Formula	Symmetry	System	Theory	Remark	Result	measured
ordered K0.5Na0.5H	P4/mmm, #123	+4.5% shear deformation between [110] and [001]	RPBE+D3	-	E_strained − E_unstrained 1.679 meV atom⁻¹; tangential stress 0.615 GPa	-
Pt3 S2 Se4	P-3m1, #164	-0.75% [11-20] uniaxial strain	PBE+D3(BJ)	-	lattice parameter a 3.705 angstrom; c-axis length 14.39 angstrom; ρ 9.416 g cm⁻³; average nearest-neighbor distance ⟨d_NN⟩ 2.472 angstrom; minimum first-shell coordination distance d_min of Pt 2.431 angstrom; longest Pt–neighbour distance in the first coordination sphere 2.513 angstrom	-
TiIrPd2Si4	Pm	-	DFT (PBE)	-	calculated bandgap 0.00 eV	-
Cu1 Ta1	P4/mmm, #123	-	PET-OMat-S (machine-learned potential)	-	formation energy from the elements 0.12 eV atom⁻¹	-
ordered Ge0.25Si0.75O2	C2, #5	(001) in-plane biaxial strain of +1%	DFT (PBEsol)	-	hole effective mass m_h* harmonically averaged over directions 2.344 mₑ	-
wurtzite GaN	P63mc	-	PET-OMat-S (machine-learned potential)	-	elastic constant C44 103.1 GPa; Poisson's ratio from the Hill-averaged bulk and shear moduli 0.221; empirically predicted hardness H_V 17.70 GPa; longitudinal sound speed in the polycrystalline material 7.444 km/s; S-wave velocity of the polycrystalline material 4.453 km/s; Debye temperature derived from elastic moduli 645.2 K	C44 = 105 GPa (wurtzite, single crystal, bulk), Poisson's ratio = 0.23 (biaxial strain, survey of literature data, x-ray lattice strain), Vickers hardness = 12 GPa, longitudinal speed of sound = 7.8 km/s (from the single-crystal elastic constants), transverse speed of sound = 4.44 km/s (from the single-crystal elastic constants), Debye temperature = 592 K (calorimetric, T→0 limit from published cryogenic heat capacities)
ordered Cd0.5Zn0.5Se	P-4m2, #115	(001) in-plane biaxial strain of +2%	DFT-LDA	-	conduction-band effective mass 0.05 mₑ	-
rock-salt lithium hydride	-	(111) in-plane biaxial strain of -1%	HSE06@PBE	-	calculated bandgap 3.96 eV	-
Si8 Ta7 Zr1	Pmmm, #47	-	DFT (PBEsol)	-	D(E) averaged from about 0.4 eV below to about 0.4 eV above E_F 0.412 states/eV per atom	-
Ga2AlP2As	P3m1	-	PBE0@PBE	-	calculated smallest direct gap 2.674 eV	-
Al1 Hf2 Na1 O6	P4/mmm, #123	-	SCAN	doubtful: it includes the strain energy of another functional's geometry	formation energy from the elements -2.68 eV atom⁻¹	-
ordered Sn0.25Si0.25Ge0.5	R3m, #160	-	WC	doubtful	D(E) averaged from about 0.2 eV below to about 0.2 eV above E_F 0.066 states/eV per atom	-
MgAl2O4 spinel	Fd-3m	-0.5% biaxial strain in the (001) plane	DFT (PBEsol)	-	E_strained − E_unstrained 0.437 meV atom⁻¹; mean in-plane stress (negative in compression) -1.247 GPa	-
ordered Mg0.5Cd0.5Ag	Fm-3m, #225	-	DFT (r2SCAN)	-	lattice parameter a 6.640 angstrom; ρ 7.996 g cm⁻³; average nearest-neighbor distance ⟨d_NN⟩ 2.875 angstrom	a = 6.639 Å (diffraction)
PbGe3	P-6m2	-	LAK	doubtful: it includes the strain energy of another functional's geometry	formation energy from the elements 0.19 eV atom⁻¹	-
NbP	Fm-3m	-	WC	-	volume per atom 16.0 Å³/atom	-
B1 C2 N1	Pmm2, #25	-2.25% biaxial (100) strain at constant perpendicular cell length	GW (G₀W₀@PBE)	-	calculated bandgap 3.11 eV	unstrained B1 C2 N1 (phase not stated): band gap = 2.0 eV
thortveitite-type In2Ge2O7	C2/m	+2% uniaxial strain along [010], other dimensions held	HSE06@PBE	-	calculated smallest direct gap 3.573 eV	unstrained In2Ge2O7 (C2/m): band gap = 4.43 eV
O2 Pb1 Zn1	P4mm, #99	+2% uniaxial deformation along [100], cell otherwise fixed	HSE06@PBE	-	calculated smallest direct gap 3.071 eV	-
Ca1 Cr1 O4 V1	Imma, #74	-	DFT (PBEsol)	-	maximum local spin moment 2.691 μ_B	-
cadmium chloride (CdCl2)	-	sheet, uniaxially strained in-plane by +2%, normal to a shortest lattice vector	DFT-LDA	-	electron affinity χ 4.33 eV	-
Ba2 O9 Sn3 Sr1	P4/mmm, #123	-	DFT (PBE)	-	volume per atom 14.3 Å³/atom	-
ordered In0.25Ga0.25Sc0.5N	P3m1, #156	P3m1 site ordering, fraction of unlike pairs = 10%	MACE-MPA-0 (machine-learned potential)	-	formation energy from the elements -0.94 eV atom⁻¹	-
ordered In0.5Ga0.5Se0.75Te0.25	-	sheet, +0.75% in-plane biaxial strain	DFT (PBEsol)	-	E_strained − E_unstrained 0.428 meV atom⁻¹	-